RbCsBr2 (space group P4/mmm) by PET-MAD-S 1.6+D3(BJ) (machine-learned potential) => lattice thermal conductivity (κxx + κyy + κzz)/3 at 300 K 0.910 W m⁻¹ K⁻¹, phonon thermal conductivity perpendicular to the c-axis at 300 K 0.961 W m⁻¹ K⁻¹, κL along the c axis at 300 K 0.809 W m⁻¹ K⁻¹, average lattice thermal conductivity of the isotopically pure crystal at 300 K 0.913 W m⁻¹ K⁻¹
Ga3InP3Sb (space group P3m1), +0.8% biaxial strain parallel to (11-20) by r2SCAN+D3(BJ)-ATM+SOC => ΔE vs. the undeformed cell 1.396 meV atom⁻¹, mean in-plane stress σ∥ (positive = tensile) 1.190 GPa
Al3Fe2Mn (space group P4/mmm) by rev-vdW-DF2 => DOS near EF (about ±0.2 eV) 0.982 states/eV per atom, near-EF spin polarization -65.48 %, largest atomic spin magnetic moment 2.128 μB
Heusler Co2MnSi (space group Fm-3m), +4.5% (110) biaxial strain, out-of-plane dimension fixed by HSE => net spin moment 1.40 μB per atom; vs expt.: unstrained Co2MnSi (Heusler L2_1, Fm-3m): saturation moment per atom = 1.25 μB (low temperature magnetometry)
ZnLi2Au (space group F-43m) by RPA@r2SCAN => formation energy from the elements -0.39 eV per atom
Sn2Ni2ScLa (space group P-3m1) by r²SCAN => length of lattice vector a 4.444 Å, c 7.344 Å, volumetric mass density 7.120 g/cm^3, avg. NN distance rNN 2.753 Å
AlGa3P2As2 (space group P3m1), ε_[1-100] = +1.6%, uniaxial by r²SCAN (remark: doubtful) => average high-frequency dielectric constant 9.546, directionally averaged long-wavelength refractive index 3.090
MgHf2Zr (space group P4mm) by r²SCAN => length of lattice vector a 3.129 Å, c 9.238 Å, volumetric mass density 8.677 g/cm^3, avg. NN distance rNN 3.109 Å
infinite-layer CuSrO2, -0.8% biaxial strain parallel to (001) by r²SCAN => DOS near EF (about ±0.2 eV) 0.169 states/eV per atom, Fermi velocity averaged over the Fermi surface 7.056 10⁵ m/s, ΔE vs. the undeformed cell 1.979 meV atom⁻¹, mean in-plane stress σ∥ (positive = tensile) -3.066 GPa
Cu3Ag (space group P-6m2) by PET-MAD-S 1.6 (machine-learned potential) (remark: without LO-TO splitting) => highest-frequency Γ mode without LO–TO splitting 238 1/cm
KCsMg2As2 (space group P4mm) by PET-OMAD-S (machine-learned potential) => softest optical mode frequency at q = 0 (negative if unstable) 67.38 1/cm, lattice thermal conductivity (κxx + κyy + κzz)/3 at 300 K 1.899 W m⁻¹ K⁻¹, phonon thermal conductivity perpendicular to the c-axis at 300 K 2.566 W m⁻¹ K⁻¹, κL along the c axis at 300 K 0.563 W m⁻¹ K⁻¹, average lattice thermal conductivity of the isotopically pure crystal at 300 K 1.921 W m⁻¹ K⁻¹
Zn3Rh6NbHf2 (space group Immm), ε_[010] = -2.25%, uniaxial by GGA-PBEsol => softest optical mode frequency at q = 0 (negative if unstable) 65.14 1/cm
Mn3Nb2V (space group P4/mmm), using the TaNb2Mn3 cell parameters by GGA-PBEsol => DOS near EF (about ±0.2 eV) 0.405 states/eV per atom
Ta3ZrN4 (space group P-6m2), on the lattice of Ta3NbN4 by LDA (VWN) => calculated bandgap energy 0.00 eV
Nb3Mo5 (space group P4mm) by HSEsol+SOC => calculated bandgap energy 0.00 eV
Ni2Ir2WMo3 (space group Fmm2) by r²SCAN => formation energy from the elements -0.13 eV per atom
In2Ga3S2 (space group R-3m) by GGA-PBEsol => softest optical mode frequency at q = 0 (negative if unstable) -80.56 1/cm
Zn2Ga2O5 (space group R3m), -3% biaxial strain in the (10-10) plane by r2SCAN+D4 => V/N 10.5 Å³/atom
GeSiC2 (space group P-6m2), at a pressure of 1.5 GPa by PET-OMAD-S+D3(BJ) (machine-learned potential) => lattice thermal conductivity (κxx + κyy + κzz)/3 at 300 K 20.87 W m⁻¹ K⁻¹, phonon thermal conductivity perpendicular to the c-axis at 300 K 30.43 W m⁻¹ K⁻¹, κL along the c axis at 300 K 1.743 W m⁻¹ K⁻¹, average lattice thermal conductivity of the isotopically pure crystal at 300 K 21.63 W m⁻¹ K⁻¹
Al7GaSb8 (space group P3m1) by r²SCAN (remark: without LO-TO splitting) => highest-frequency Γ mode without LO–TO splitting 332 1/cm
AuSr2O2Cl (space group R-3m) by r2SCAN+D3(BJ) => formation energy from the elements -2.35 eV per atom
Ni4W (space group I4/mmm) by r²SCAN => volumetric mass density 11.93 g/cm^3, avg. NN distance rNN 2.479 Å, length of lattice vector a 2.582 Å, c 17.48 Å, mean distance between the nickel site and the 12 closest atoms 2.530 Å
zinc-blende ZnO, +0.8% biaxial strain parallel to (110) by r2SCAN0 => calculated bandgap energy 3.33 eV; vs expt.: unstrained ZnO (zinc blende, F-43m): band gap = 3.27 eV
MgBaPO4F (space group C2/c) by HSE => bulk modulus K 86 GPa